Simulation summary

According to DFT (LDA), Ag1 Hf1 Pd1 Rh1 (Pmmm) (remark: doubtful: it includes the strain energy of another functional's geometry) has a heat of formation of -0.63 eV per atom.
According to LAK, rhombohedral BaBiO3 (R-3) (remark: doubtful: it includes the strain energy of another functional's geometry) has a heat of formation of -2.01 eV per atom.
At the DFT-PBEsol level, Hg1 Mg2 S2 Se1 (R3m) shows a heat of formation of -0.98 eV per atom.
According to DFT (r2SCAN), Al1 Au1 (Pnma) has a heat of formation of -0.41 eV per atom. Experimentally, Al1 Au1 (phase not stated) has a formation enthalpy of -77.4 kJ/mol (assumed ordered).
At the DFT (LDA) level, Ca2 Co4 Ge1 Sb1 Si2 (Amm2) (remark: doubtful: it includes the strain energy of another functional's geometry) shows a heat of formation of -0.60 eV per atom.
According to hybrid DFT (HSE06), Zr2AlSi2 (Immm) has a heat of formation of -0.83 eV per atom.
According to MACE-MPA-0 (machine-learned potential), MnCuFe2Pt2Ni6 (I4mm) has a heat of formation of -0.07 eV per atom.
At the r2SCAN+D4+SOC level, Ag1 Rb1 S2 Zn1 (C2/c) shows a heat of formation of -0.88 eV per atom.
At the DFT (r2SCAN) level, C1 Ge8 Sn3 (P3m1) shows a heat of formation of 0.36 eV per atom.
At the DFT-PBEsol level, Al4 Pt1 Si1 (R$\bar{3}$m) shows a heat of formation of -0.45 eV per atom.
At the hybrid DFT (HSE06) level, Ge1 Ir1 (P2$_1$3) shows a heat of formation of -0.29 eV per atom. Measurements on Ge1 Ir1 (Pnma) find a formation enthalpy of -66.2 kJ/mol (by direct synthesis calorimetry).
At the optB86b-vdW level, Li2Mg2TlGaO6 (C2) (remark: doubtful: it includes the strain energy of another functional's geometry) shows a heat of formation of -2.10 eV per atom.
At the MACE-MPA-0+D3(BJ) (machine-learned potential) level, K2Li3I5 (C2/m) shows a heat of formation of -1.59 eV per atom.
According to hybrid DFT (HSE06), Na1 Rb1 S1 (P4$_2$/mmc) has a heat of formation of -0.98 eV per atom.
According to PET-OMAD-S (machine-learned potential), Mo2 Ti3 (I4/mmm) has a heat of formation of -0.06 eV per atom.
At the TM level, N3 Nb2 Ti1 (P6$_3$mc) (remark: doubtful: it includes the strain energy of another functional's geometry) shows a heat of formation of -0.97 eV per atom.
According to HSE06+D3(BJ), Br5 Cl1 Hg4 I2 (Fmm2) has a heat of formation of -0.71 eV per atom.
At the DFT (r2SCAN) level, As4 Ti3 (I$\bar{4}$3d) shows a heat of formation of -0.70 eV per atom.
At the BEEF-vdW level, S1 Se2 Te3 Zr3 (P1) shows a heat of formation of -1.14 eV per atom.
At the DFT-PBEsol level, Ag2 Ge1 Mg1 S4 (P$\bar{4}$2m) shows a heat of formation of -0.52 eV per atom.
According to RPA@r2SCAN, Al1 F6 Sc1 (Fm$\bar{3}$m) has a heat of formation of -4.01 eV per atom.
At the DFT-PBEsol level, Cu1 I2 Li4 N1 (Immm) shows a heat of formation of -0.84 eV per atom.
According to hybrid DFT (HSE06), Al1 Ga1 O4 Zn1 (I$\bar{4}$) has a heat of formation of -2.20 eV per atom.
According to PET-OMAD-S (machine-learned potential), Ag1 Ba1 Ca1 Cd1 (Amm2) has a heat of formation of -0.23 eV per atom.
At the PET-OMAD-S+D3(BJ) (machine-learned potential) level, ZnGa2Se4 (P-42m) shows a heat of formation of -0.57 eV per atom.
According to DFT (r2SCAN), As1 La6 P2 Sb3 (C2/m) has a heat of formation of -1.66 eV per atom.
According to PET-MAD-S 1.6 (machine-learned potential), As1 Ga2 S3 Sc1 (Cm) has a heat of formation of -1.01 eV per atom.
According to r2SCAN-L, ReAlGe (P4/nmm) has a heat of formation of -0.19 eV per atom.
At the MACE-MPA-0 (machine-learned potential) level, Ni2 Pd1 Sn1 (Cmcm) shows a heat of formation of -0.25 eV per atom.
At the PET-OMAD-S (machine-learned potential) level, BaSrGe4As4 (P2/m) (remark: doubtful: it includes the strain energy of another functional's geometry) shows a heat of formation of -0.43 eV per atom.
At the DFT-PBEsol level, Hf1 Si6 Ta1 Zr1 (P2) shows a heat of formation of -0.61 eV per atom.
According to optPBE-vdW, Ge3 Si1 Sn2 (P3m1) has a heat of formation of 0.09 eV per atom.